Calculated properties

Calculations on Sc<sub>2</sub>YInO<sub>6</sub> (space group R3) (+1.5% (0001) biaxial strain) with PET-OMAD-S (machine-learned potential) yield an atomic volume of 13 A^3/atom. Calculations on Pb<sub>2</sub>SSe (space group R-3m) (+2.4% (10-10) biaxial strain) with DFT (PBE) yield an atomic volume of 29 A^3/atom. With PW91, we obtain for KLaTi<sub>2</sub>O<sub>6</sub> (space group Amm2) (+0.5% (001) biaxial strain) an atomic volume of 12 A^3/atom. Calculations on ZrTi<sub>7</sub>N<sub>4</sub> (space group Cm) (+2% (001) biaxial strain) with DFT (PBEsol) yield an atomic volume of 13 A^3/atom. With DFT (PBE), we obtain for Er<sub>2</sub>FeC<sub>4</sub> (space group Ibam) an atomic volume of 13 A^3/atom. With DFT (PBE), we obtain for Hf9Re4Co (space group P63/mmc) an atomic volume of 19 A^3/atom. With DFT (PBE), we obtain for HfNbAlC (space group P-3m1) (-1.5% uniaxial strain along [0001]) an atomic volume of 16 A^3/atom. With PET-OMat-S+D3(BJ) (machine-learned potential), we obtain for SnZnO<sub>2</sub> (space group Pm) (at 12 gigapascals) an atomic volume of 13 A^3/atom. With r2SCAN meta-GGA, we obtain for rocksalt CaS (space group Fm-3m) (at 0.5 gigapascals) an atomic volume of 23 A^3/atom. Experimentally, CaS (Fm-3m) at ambient pressure has a volume of 23.03 Å³/atom (diffraction). With MACE-MPA-0 (machine-learned potential), we obtain for KCu<sub>2</sub>NbSe<sub>4</sub> (space group Ama2) an atomic volume of 28 A^3/atom. In experiments on KCu2NbSe4 (Ama2), the volume is 25.42 Å³/atom (diffraction). Calculations on Sn<sub>2</sub>Ge<sub>5</sub>S<sub>7</sub> (space group C2/m) with DFT (PBEsol) yield an atomic volume of 20 A^3/atom. Calculations on MnFe (space group P4/mmm) (-3% (100) biaxial strain) with DFT-LDA (remark: doubtful) yield an atomic volume of 9 A^3/atom. With DFT (PBE), we obtain for NaSr<sub>2</sub>CBr (space group P4mm) an atomic volume of 31 A^3/atom. Calculations on Ta<sub>8</sub>C<sub>5</sub> (space group R-3m) ([0001] axis strained uniaxially by +1.5%) with MACE-MPA-0 (machine-learned potential) yield an atomic volume of 13 A^3/atom. Calculations on Mg<sub>3</sub>MnTe<sub>4</sub> (space group P-4m2) (+0.75% (001) biaxial strain) with MACE-MPA-0 (machine-learned potential) yield an atomic volume of 34 A^3/atom. With DFT-LDA, we obtain for stannite Cu<sub>2</sub>CdGeSe<sub>4</sub> (-3.6% (001) biaxial strain) an atomic volume of 22 A^3/atom. With DFT (PBE), we obtain for Li<sub>2</sub>AuBi (space group F-43m) an atomic volume of 20 A^3/atom. Measurements on Li2AuBi (F-43m) find a volume of 18.38 Å³/atom (diffraction). Calculations on SnSi<sub>3</sub> (space group P-4m2) ([110] axis strained uniaxially by +0.75%) with PET-OMat-S (machine-learned potential) yield an atomic volume of 24 A^3/atom. Calculations on Li<sub>7</sub>Pb<sub>2</sub> (space group Cmmm) ([100] axis strained uniaxially by +0.75%) with DFT (PBE) yield an atomic volume of 19 A^3/atom. Experiment gives unstrained Li7Pb2 (P-3m1) a volume of 18.66 Å³/atom (diffraction). Calculations on Ba2CeZrO6 (space group P4/mmm) (+2.4% uniaxial strain along [110]) with SevenNet-0 (machine-learned potential) yield an atomic volume of 17 A^3/atom. Calculations on WGe3O8 (space group C2) with DFT (PBEsol) yield an atomic volume of 16 A^3/atom. Calculations on Ag<sub>3</sub>Cu<sub>3</sub>Sn<sub>2</sub> (space group Pm) with r2SCAN meta-GGA yield an atomic volume of 17 A^3/atom. Calculations on Cd₂AsBr (space group R3m, rhombohedral) with PET-OMat-S (machine-learned potential) yield an atomic volume of 33 A^3/atom. With SevenNet-0 (machine-learned potential), we obtain for Nb<sub>3</sub>Si (space group I-4) (-2.25% (001) biaxial strain) an atomic volume of 17 A^3/atom. In the lab, unstrained Nb3Si (Pm-3m) shows a volume of 18.79 Å³/atom (diffraction).